Simulation summary

Compound  Space group  Case  Method  Remark  Result  experimental value
trigonal Ag1 Ga1 Te2  P3m1  keeping the InGaTe2 lattice  revTPSS  -  computed band gap 0.00 eV  unstrained Ag1 Ga1 Te2 (I-42d): band gap 1.36 eV
SrPdCl4  I4/mcm  -  HSE06 hybrid DFT  -  highest zone-centre vibration of the computed cell 313.1 cm⁻¹  -
cubic Mg4 O3 Se1  Pm-3m  -  PBEsol+D3  -  mean electron effective mass 0.25 m_e  -
cubic Al1 Ge1 Mo6  Pm-3  -  DFT-LDA  doubtful  energy of mixing from Mo3Ge and Mo3Al in the Pm-3n structure -10.53 meV/atom  -
rhombohedral Ba1 I6 Rb2 Sn1  R3  -  HSE06 hybrid DFT  -  mean electron effective mass 0.67 m_e  -
Ir4CuAl3  P4/mmm  -  MACE-MPA-0 (machine-learned potential)  -  lowest optical phonon at the zone centre (negative if imaginary) 72.43 cm⁻¹  -
rhombohedral Al2 Rh1 S6 Sc1  R-3  -  DFT (PBEsol)  -  transverse speed of sound in a polycrystal 3.631 km/s; elastic Debye temperature 457.0 K  -
CsCl-type MnPd  -  +2% biaxial strain in (110), no Poisson relaxation  DFT-LDA  not the ground state  density of states within about 0.2 eV of the Fermi level 0.665 states/eV per atom; spin polarisation near the Fermi level -60.36 %; largest spin moment on one atom 3.737 μB; energy relative to the unstrained cell 12.81 meV/atom; mean in-plane stress, positive in tension 6.969 GPa  unstrained MnPd (P4/mmm): ordered moment 4.4 μB (for Mn, neutron diffraction)
CuBS2  I-42d  -  r2SCAN meta-GGA  -  computed band gap 1.95 eV  optical gap 3.61 eV (at an unstated temperature, by diffuse reflectance, on a powder)
monoclinic Al2 Br1 I1 S2  Cm  -  r²SCAN+D3(BJ)  without LO-TO splitting  highest zone-center phonon frequency 493 cm-1  -
orthorhombic Fr1 Li1 S1  Cmcm  -  DFT (PBEsol)  -  lowest optical phonon at the zone centre (negative if imaginary) -69.65 cm⁻¹; mean electronic relative permittivity 3.598; long-wavelength refractive index (mean over directions) 1.897  -
tetragonal Ga1 Li1 O4 Zn2  I-42m  -  WC  doubtful: it includes the strain energy of another functional's geometry  formation energy -1.82 eV/atom  -
rhombohedral Ge1 Li1 P1  R3m  -  B1WC  -  volume 22.5 Å³/atom  -
hexagonal Cs1 Li1 Se1  P-6m2  -  DD-PBE0  -  computed band gap 3.50 eV  -
tetragonal Mg1 N1 O1 Sc1  P4/mmm  -  TM  -  volume 10.6 Å³/atom  -
rhombohedral Ge2 La2 Te1  R-3m  -  GAM  -  formation energy -0.77 eV/atom  -
tetragonal Cr3 V2  I4/mmm  -1% isotropic strain within the (110) plane  DFT (PBEsol)  without LO-TO splitting  highest zone-center phonon frequency 346 cm-1  -
rhombohedral Cs2 F6 Ga1 Rb1  R-3  -  r2SCAN meta-GGA  doubtful  mean electron effective mass 0.45 m_e  -
hexagonal Mo1 Te4 V1  P-6m2  uniaxial [1-100] strain of -4.5%  r²SCAN+rVV10  without LO-TO splitting  highest zone-center phonon frequency 312 cm-1  -
Mg3CdO2S2  C2  on the lattice of Mg3ZnO2S2  r2SCAN meta-GGA  -  static dielectric constant 7.1  -
tetragonal Au1 Pd1 Sn1  P4/nmm  -  PET-OMAD-S (machine-learned potential)  -  volume 18.5 Å³/atom  -
monoclinic S3 Zr1  P21/m  -  DFT-LDA  -  computed band gap 0.95 eV  band gap 2.0 eV (roughly, at an unstated temperature)
Ba3MgO  Pm-3m  -2% biaxial strain in the (001) plane  optB88-vdW  -  volume 33.8 Å³/atom  -
tetragonal Ir1 Ni1 Ru1  I4mm  -  r2SCAN meta-GGA  -  density of states within about 0.2 eV of the Fermi level 1.235 states/eV per atom; mean Fermi velocity 3.825 10⁵ m/s; Drude plasma energy (mean over directions) 6.990 eV; Drude plasma energy (in the basal plane) 7.403 eV; Drude plasma energy (along c) 6.079 eV; resistivity times mean free path, ρλ (mean over directions) 4.861 10⁻¹⁶ Ω m²  -